Simulation summary

According to r2SCAN, Si5CGe4 (R3m) has a density of electronic states g(E) within roughly 0.2 eV on either side of the Fermi level of 0.051 states/eV per atom.

According to RPBE, a (100) slab of FeNiB2 (Pmn2_1) (film 4.6 angstroms in thickness) (remark: doubtful) has a density of electronic states g(E) within roughly 0.2 eV on either side of the Fermi level of 0.513 states/eV per atom.

At the PBE+D3(BJ) level, the (0001) surface of alpha-Ga2O3 (R-3c) (6.8 Å film) shows an E_vac − E_CBM of 4.51 eV. Experimentally, Ga2O3 (β) has an electron affinity of 4 eV (bulk).

At the r2SCAN level, W at the Ti position (W_Ti) (site 2 of 2) in Ti2AgAl5 (P2) (25% W-doped) shows a density of electronic states g(E) within roughly 0.4 eV on either side of the Fermi level of 0.586 states/eV per atom.

According to PBEsol, ZrTiPt2Si2 (Pmn2_1) has a calculated band gap of 0.00 eV.

At the GFN1-xTB (tight binding) level, In at the Si position (In_Si) in zinc-blende Si0.5Ge0.5 (1/16 substitution) shows a calculated width of the largest electronic gap close to EF of 0.439 eV and a calculated HOMO-LUMO gap of 0.000 eV. In the lab, Si0.5Ge0.5 (alloy, amorphous) shows an optical gap of 1.43 eV (film, hydrogenated a-Si,Ge:H, about 50 at.% Ge, magnetron sputtered, Tauc plot).

According to r2SCAN, a (0001) slab of beta-molybdenum disilicide (film 6.6 angstroms in thickness) has a vacuum work function of 4.14 eV. In the lab, MoSi2 (I4/mmm) shows a work function of 4.73 eV.

At the PBE level, a (001)-oriented film of HfTa2Si6 (~13 Å thick ({0001} of the parent hexagonal lattice), outermost Si replaced by Pt) shows a calculated band gap of 0.00 eV.

According to PBEsol, an ultrathin sheet of tin telluride (R-3m) (3L) has an E_vac − E_CBM of 4.23 eV. As measured, SnTe (cubic, Fm-3m) has an electron affinity of 4.5 eV (298 K).

At the PET-OMAD-S (machine-learned potential) level, Mg4Cd4S4TeSe3 (Imm2) shows a bulk elastic modulus of 50 GPa.

At the PBE level, a neutral missing C atom (v_C) in hafnium carbide (I4/mmm) (32-atom supercell at -0.8% (001) epitaxial strain) shows an average outward relaxation of the first-neighbor shell around the defect of 0.074 angstrom and a maximum host-atom displacement of 0.083 angstrom.

According to PBEsol, antifluorite lithium selenide has a calculated band gap of 2.83 eV.

At the PBE level, Na3SbSe2S2 (Fmm2) shows a mean nearest-neighbour distance of Se of 2.519 angstrom.

According to r2SCAN, the (010) surface of Pt2GeSi (Pmc21) (12.0 Å film) (remark: doubtful: it includes the strain energy of another functional's geometry) has a specific surface energy of 1.82 J/m^2.

At the HSE06@PBE level, a neutral missing Se atom (v_Se) (next to 3 Mo) in ordered W0.5Mo0.5Se2 (P-6m2) (24-atom simulation cell) shows a calculated width of the largest electronic gap close to EF of 0.772 eV and a calculated HOMO-LUMO gap of 0.772 eV. Measurements on W0.5Mo0.5Se2 (monolayer, P63/mmc) find an optical gap of 1.57 eV (monolayer, 300 K, photoluminescence).

At the LDA level, Pb3Sn2GeP6 (P31m) shows an average electron effective mass of 0.31 mₑ.